Simulation summary

With SevenNet-l3i5 (machine-learned potential), we obtain for CdAuNiSr (space group R3m) (+4.5% biaxial strain in the (11-20) plane) (remark: without LO-TO splitting) an ω_max(Γ) of 180 1/cm.
With MACE-MPA-0+D3(BJ) (machine-learned potential), we obtain for α-V2O5 (space group Pmmn) (+1.5% biaxial strain in the (100) plane) a mean atomic volume of 13 Å³/atom. Measurements on unstrained V2O5 (Pmmn) find a volume of 12.65 Å³/atom (diffraction).
Calculations on ZnMg3Ge2O8 (space group R-3m) with v2-sregTM yield a calculated Eg^dir of 2.735 eV.
With PBEsol, we obtain for PtK2S2 (space group Immm) a mean atomic volume of 23 Å³/atom. In the lab, it shows a volume of 23.82 Å³/atom (diffraction).
With r2SCAN, we obtain for La2S2Se (space group Immm) an E_form of -2.4 eV/atom.
With r2SCAN, we obtain for Sc2RuPd (space group P4/mmm) a mean atomic volume of 17 Å³/atom.
With r2SCAN, we obtain for BiBa4P3O10 (space group P1) (remark: doubtful: this method may have relaxed the cell to another structure than the given one) a CBM effective mass of 1.20 m_0.
Calculations on AgGaBr2I2 (space group P1) with evGW0@r2SCAN yield a calculated energy gap of 4.8 eV.
With LDA, we obtain for epsilon-FeSi (space group P213) a total energy with respect to the CsCl structure type of -8.82 meV per atom.
With r2SCAN, we obtain for CuBa4 (space group Pm-3m) (on the lattice of Ba4Pt) a nearest-neighbor distance averaged over all atoms of 3.452 Å and a mean distance between the copper site and the 6 closest atoms of 3.188 Å.
Calculations on fcc Al with OFR2 yield a mean atomic volume of 16 Å³/atom. When Al (Fm-3m) is measured, the volume is 16.60 Å³/atom (diffraction).
Calculations on In5AsP2SO2 (space group Pmm2) with PBEsol yield a mean atomic volume of 25 Å³/atom.
With PBEsol, we obtain for Sc2Se3 (space group R-3c) an E_form of -1.7 eV/atom.
Calculations on SnGe5Se5Te (space group P3m1) (at 1 GPa) with HSE06 yield a calculated energy gap of 0.6 eV.
Calculations on Ta2MoCN2 (space group Ama2) with SevenNet-l3i5 (machine-learned potential) (remark: without LO-TO splitting) yield an ω_max(Γ) of 719 1/cm.
Calculations on Rh3Ru (space group Pmmm) with BEEF-vdW yield a mean atomic volume of 14 Å³/atom.